PBEsol run on Mg₄SnSiO₈ (#216) finished: volume = 10.4 A^3/atom
PBEsol run on Zr₄AgCu (#12), +0.75% uniaxial strain along [010] finished: volume = 19.7 A^3/atom
PBE run on CSiO₄ (#216) finished: volume = 13.5 A^3/atom
revPBE run on B2 CoAl (#221), at 15 GPa finished: volume = 10.9 A^3/atom
PBEsol run on GaAlNAs (Pmm2), -1% uniaxial strain along [001] finished: volume = 16.0 A^3/atom
PET-MAD-S 1.6 (machine-learned potential) run on Pb₃HfTi₂O₉ (#65), at 4 GPa finished: volume = 12.6 A^3/atom
LDA run on CuInAsCl (R3m) finished: volume = 19.1 A^3/atom
PBE run on Ni₂SiO₄ (#227), spins ferromagnetic finished: volume = 9.6 A^3/atom [expt.: Ni2SiO4 (Fd-3m): volume 9.30 Å³/atom (296 K, diffraction)]
PBEsol run on GaN (#194), at 10 GPa finished: volume = 10.6 A^3/atom [expt.: GaN (P63mc) at ambient pressure: volume 11.52 Å³/atom (diffraction)]
SevenNet-0 (machine-learned potential) run on KYZn6P5 (I4mm) finished: volume = 20.0 A^3/atom
PBEsol run on Pt3NiGeSi3 (Pm), +3% uniaxial strain along [001] finished: volume = 14.6 A^3/atom
PET-MAD-S 1.6 (machine-learned potential) run on Ga2InAs3 (Imm2) finished: volume = 24.6 A^3/atom
PBE run on LuFe₂Al₁₀ (#63) finished: volume = 15.5 A^3/atom
r2SCAN run on CaMg₂Sb₂ (#164) finished: volume = 28.5 A^3/atom [expt.: volume 28.51 Å³/atom (diffraction)]
PBEsol run on ilmenite-type MnGeO₃ (#148) finished: volume = 10.5 A^3/atom [expt.: MnGeO3 (Pbca): volume 12.07 Å³/atom (diffraction)]
r2SCAN run on BaSrCd₄As₄ (#164), at 0.5 GPa finished: volume = 26.6 A^3/atom
PET-OMat-S (machine-learned potential) run on Fe2Al (Cmmm) finished: volume = 12.5 A^3/atom
PBEsol run on B11 ZrAg (#129) finished: volume = 19.4 A^3/atom [expt.: volume 19.85 Å³/atom (diffraction)]
GFN1-xTB (tight binding) run on In2GaAlN4 (P3m1) finished: volume = 15.0 A^3/atom
PBE run on MoWO₅ (#107) finished: volume = 17.9 A^3/atom
rev-vdW-DF2 run on SnBiInTe4 (R3m) finished: volume = 32.7 A^3/atom
GFN1-xTB (tight binding) run on Ge₅Sn (#119) finished: volume = 25.5 A^3/atom
LDA run on wurtzite ZnSe finished: volume = 21.4 A^3/atom [expt.: volume 22.39 Å³/atom (diffraction)]
LDA run on half-Heusler ScNiSb finished: volume = 17.8 A^3/atom
PBEsol run on BaSrHfTiO₆ (#216) finished: volume = 13.0 A^3/atom
PBE+D3(BJ) run on WMoS₂Se₂ (#187), +1.5% biaxial strain in the (0001) plane finished: volume = 18.9 A^3/atom
PBEsol run on Mg₄MnO₅ (#139) finished: volume = 9.6 A^3/atom
PBEsol run on Cu₂CdTiS₄ (#121), -2.25% biaxial strain in the (110) plane finished: volume = 19.1 A^3/atom
GFN1-xTB (tight binding) run on BN (Fmm2), -1.2% biaxial strain in the (010) plane finished: volume = 9.1 A^3/atom [expt.: unstrained BN (F-43m): volume 5.91 Å³/atom (diffraction)]
LDA run on ScAlGa2O6 (R3) finished: volume = 9.7 A^3/atom
rigid-ion Morse (force field) run on rock salt ZnO (#225), +1% biaxial strain in the (111) plane finished: volume = 9.2 A^3/atom [expt.: unstrained ZnO (P63mc): volume 11.80 Å³/atom (diffraction)]
LDA run on GeSiCSn (Cm), +1.5% biaxial strain in the (001) plane finished: volume = 17.9 A^3/atom